DFT results

K₄NiPdS₄ [C2/m], -3.6% biaxial strain in the (001) plane, other dimensions held by DFT (PBEsol) => energy relative to the unstrained structure 16.54 meV atom⁻¹, mean in-plane stress σ∥ (positive = tensile) -3.393 GPa
TaTi4W5 [P4/mmm] by optPBE-vdW => electronic DOS in a window of about ±0.2 eV centered on the Fermi energy 1.500 states/eV per atom
Pb₇SiC₄ [P3m1], at 4 GPa by r2SCAN+rVV10 => (V − V0)/V0 -7.418 %
NbTi₃P₂ [I4mm] by MS-PBEl => atomic volume 14.9 Å³/atom
YCo₃ [R3̄m], +2.4% uniaxial strain along [0001], other dimensions held by vdW-DF-cx => calculated bandgap 0.00 eV
U₂CoS₅ [C2/c], +4.5% biaxial strain in the (001) plane by DFT (PBEsol) => electronic DOS in a window of about ±0.4 eV centered on the Fermi energy 1.434 states/eV per atom, DOS spin polarization near EF 72.39 %, highest spin magnetic moment among all atomic sites 1.604 μB, energy relative to the unstrained structure 20.13 meV atom⁻¹, mean in-plane stress σ∥ (positive = tensile) 3.830 GPa
GaAl3P3Bi [R3m] by HISS+SOC (remark: without LO-TO splitting) => highest phonon wavenumber at q = 0 (without LO–TO splitting) 422 cm^-1
C6H8Br4Hg2N2 [P-1], on the lattice of C6H8Cl4Hg2N2 by r2SCAN+D3(BJ) => bulk modulus 23 GPa
TiV₂NbO₈ [P2/m], at 7.5 GPa by LAK => electronic DOS in a window of about ±0.4 eV centered on the Fermi energy 0.354 states/eV per atom, DOS spin polarization near EF 98.06 %, highest spin magnetic moment among all atomic sites 1.426 μB
BaAl2O4 [P6322], +2.4% uniaxial strain along [0001] by PET-MAD-S 1.6 (machine-learned potential) => atomic volume 15.1 Å³/atom; vs lab value: unstrained BaAl2O4 (P6322): volume 14.82 Å³/atom (diffraction)
Sr₂Nb₂O₇ (strontium pyroniobate) [C2/m] by DFT (r2SCAN) => ΔHf -3.18 eV/atom
Zr3Ti3Ir2 [R32] by RPA@r2SCAN => ΔHf -0.46 eV/atom
TiTaCo₄Ir₂ [Pmm2] by PET-OMat-S (machine-learned potential) => bulk modulus 226 GPa
Fe₃Sn [P6₃/mmc], -0.5% uniaxial strain along [1-100] by DFT (r2SCAN) => magnetic moment 1.89 μB/atom; vs lab value: unstrained Fe3Sn (P63/mmc): saturation moment per atom 1.7 μB (single crystal, 2 K, SQUID magnetometry)
V₃Mn₂ReCo₃Pt₃ [P1̄] by DFT (PBEsol) (remark: doubtful) => magnetic moment 0.27 μB/atom
Ga₄P₃F₃ [Cm] by DFT (r2SCAN) => atomic volume 17.0 Å³/atom
C₁₈H₁₂P₄ [P1̄] by optB88-vdW => calculated Eg (direct) 0.833 eV
Co6Ge5Al [Cmmm] by DFT (r2SCAN) => ΔHf -0.03 eV/atom
ScV₂B₆ [P6/mmm], P6/mmm order with 50% unlike pairs by DFT (r2SCAN) => unit-cell parameter a 5.239 Å, unit-cell edge length c 3.182 Å, volumetric mass density 4.649 g/cc, mean nearest-neighbour distance 1.920 Å
hexagonal tantalum diboride, -1.5% biaxial strain in the (10-10) plane by DFT (r2SCAN) => calculated bandgap 0.00 eV; vs lab value: unstrained TaB2 (P6/mmm): band gap 0 eV (metallic, no gap)
Sr2LaWO6 [C2/m], -1% biaxial strain in the (001) plane by DFT (r2SCAN) => unit-cell parameter a 10.03 Å, lattice constant b 5.885 Å, unit-cell edge length c 6.046 Å, volumetric mass density 6.620 g/cc, mean nearest-neighbour distance 2.127 Å, shortest W nearest-neighbour distance 1.969 Å
Fe₂Pt₃Ni₃ [Cm] by DFT (PBEsol) => magnetic moment 1.02 μB/atom
Mg₂CuAlS₄ [I4̄2m] by DFT (r2SCAN) => bulk modulus 71 GPa
DyNb2Al4 [I4/mmm] by MACE-MPA-0 (machine-learned potential) => ΔHf -0.43 eV/atom